Computed values

Q: What does rev-vdW-DF2 give for TaW3S7Se (P3m1) (-3% biaxial strain in the (0001) plane)?
A: The density of states within about 0.4 eV of the Fermi level is 0.184 states/eV per atom, the energy relative to the unstrained cell is 31.17 meV/atom and the mean in-plane stress, positive in tension is -9.326 GPa.

Task: estimate the GGA-PBE result for W3TaSe6Te2 (Pmm2, #25) (remark: doubtful).
Answer: density of states within about 0.4 eV of the Fermi level 0.268 states/eV per atom

Task: estimate the GGA-PBE result for HfZr2N3 (P2/m) (-0.75% biaxial strain in the (001) plane).
Answer: density of states within about 0.4 eV of the Fermi level 0.316 states/eV per atom, energy relative to the unstrained cell 1.849 meV/atom and mean in-plane stress, positive in tension -3.333 GPa

Task: estimate the GGA-PBE result for FeNiB2 (P21/c, #14).
Answer: density of states within about 0.4 eV of the Fermi level 0.494 states/eV per atom, spin polarisation near the Fermi level -12.50 % and largest spin moment on one atom 0.229 μB

Task: estimate the GGA-PBEsol result for LiNbO2 (lithium niobite) (P3m1, #156).
Answer: density of states within about 0.4 eV of the Fermi level 0.270 states/eV per atom and energy relative to the P63/mmc order 274.2 meV/atom

Q: What does r²SCAN give for MnFe2Ni3 (C2/m) (-1.5% biaxial strain in the (100) plane, other dimensions held)?
A: The density of states within about 0.4 eV of the Fermi level is 0.634 states/eV per atom, the spin polarisation near the Fermi level is -40.89 % and the largest spin moment on one atom is 3.298 μB.

Q: What does GGA-PBE give for TaCu5 (P6322, #182) (remark: doubtful: the average over energy may be far from the value at the Fermi level itself, and can even change the other way)?
A: The density of states within about 0.4 eV of the Fermi level is 0.564 states/eV per atom.

Q: What does r²SCAN+SOC give for Hf3ZrTi4Si8 (Pm, #6) (remark: doubtful: the average over energy may be far from the value at the Fermi level itself, and can even change the other way)?
A: The density of states within about 0.4 eV of the Fermi level is 0.327 states/eV per atom.

Task: estimate the GGA-PBE result for Mo2C (dimolybdenum carbide) (Pbcn, #60) (-1.5% uniaxial strain along [100]).
Answer: density of states within about 0.4 eV of the Fermi level 0.572 states/eV per atom, energy relative to the unstrained cell 2.757 meV/atom and uniaxial stress, positive in tension -4.686 GPa

Q: What does r²SCAN give for NbSn2 (Fddd, #70) (-1.2% uniaxial strain along [001])?
A: The density of states within about 0.4 eV of the Fermi level is 0.477 states/eV per atom.

Q: What does r²SCAN give for Li (Im-3m) (started as bcc)?
A: The density of states within about 0.4 eV of the Fermi level is 0.443 states/eV per atom, the shear modulus (Hill average) is 4.27 GPa, the Young's modulus (Hill average) is 11.57 GPa, the elastic constant C11 is 14.24 GPa, the elastic constant C12 is 12.60 GPa and the elastic constant C44 is 10.65 GPa.
As measured, it has a shear modulus of 4.2 GPa (β (bcc, A2)), a Young's modulus of 11.8 GPa, a C11 of 13.5 GPa (cubic, single crystal, 298 K, adiabatic), a C12 of 11 GPa (A2, single crystal, 298 K, adiabatic) and a C44 of 9.6 GPa (single crystal).

Q: What does GGA-PBEsol give for Ga8N5P3 (P3m1, #156)?
A: The density of states within about 0.4 eV of the Fermi level is 0.270 states/eV per atom.

Q: What does GGA-PBE give for NbMo3S8 (Imm2) (-1% biaxial strain in the (001) plane) (remark: doubtful)?
A: The density of states within about 0.4 eV of the Fermi level is 0.236 states/eV per atom.

Q: What does WC give for ZnMnSeTe (R-3m, #166) (no spin)?
A: The density of states within about 0.4 eV of the Fermi level is 1.224 states/eV per atom.

Q: What does GGA-PBEsol give for YMn3Nb3Ge6 (P6mm, #183) (-0.8% biaxial strain in the (0001) plane)?
A: The density of states within about 0.4 eV of the Fermi level is 0.499 states/eV per atom, the spin polarisation near the Fermi level is 12.84 %, the largest spin moment on one atom is 2.003 μB, the energy relative to the unstrained cell is 1.905 meV/atom and the mean in-plane stress, positive in tension is -2.418 GPa.

Q: What does GGA-PBE give for Hf2Ni2GeSi (Pmn21) (remark: doubtful: the average over energy may be far from the value at the Fermi level itself, and can even change the other way)?
A: The density of states within about 0.4 eV of the Fermi level is 0.380 states/eV per atom.

Task: estimate the GGA-PBEsol result for Sr2Cu3InO7 (Pmmm, #47) (+2% uniaxial strain along [001], other dimensions held).
Answer: density of states within about 0.4 eV of the Fermi level 0.288 states/eV per atom

Task: estimate the GGA-PBEsol result for CuFeV2O7 (C2).
Answer: density of states within about 0.4 eV of the Fermi level 0.470 states/eV per atom, spin polarisation near the Fermi level -49.74 % and largest spin moment on one atom 3.770 μB

Q: What does MS2 give for Ti3WCo8 (R3m, #160)?
A: The density of states within about 0.4 eV of the Fermi level is 0.955 states/eV per atom, the spin polarisation near the Fermi level is 1.98 % and the largest spin moment on one atom is 1.089 μB.

Task: estimate the rev-vdW-DF2 result for Hf2WMo3N6 (P3m1, #156) (at 6 GPa).
Answer: density of states within about 0.4 eV of the Fermi level 0.353 states/eV per atom

Q: What does GGA-PBEsol give for V5B2Si T2 phase (-0.8% biaxial strain in the (100) plane)?
A: The density of states within about 0.4 eV of the Fermi level is 0.466 states/eV per atom, the energy relative to the unstrained cell is 2.417 meV/atom and the mean in-plane stress, positive in tension is -4.481 GPa.

Task: estimate the LDA result for LiPdGaF6 (P-31c) (+2% biaxial strain in the (0001) plane).
Answer: density of states within about 0.4 eV of the Fermi level 0.557 states/eV per atom

Task: estimate the GGA-PBEsol result for CoNi2GeSi2 (Pm, #6) (+3% biaxial strain in the (001) plane).
Answer: density of states within about 0.4 eV of the Fermi level 0.300 states/eV per atom, energy relative to the unstrained cell 13.34 meV/atom and mean in-plane stress, positive in tension 6.210 GPa

Q: What does LDA give for Ti3VS8 (P2/m) (on the lattice of Hf3VS8)?
A: The density of states within about 0.4 eV of the Fermi level is 0.462 states/eV per atom, the spin polarisation near the Fermi level is 42.89 % and the largest spin moment on one atom is 0.981 μB.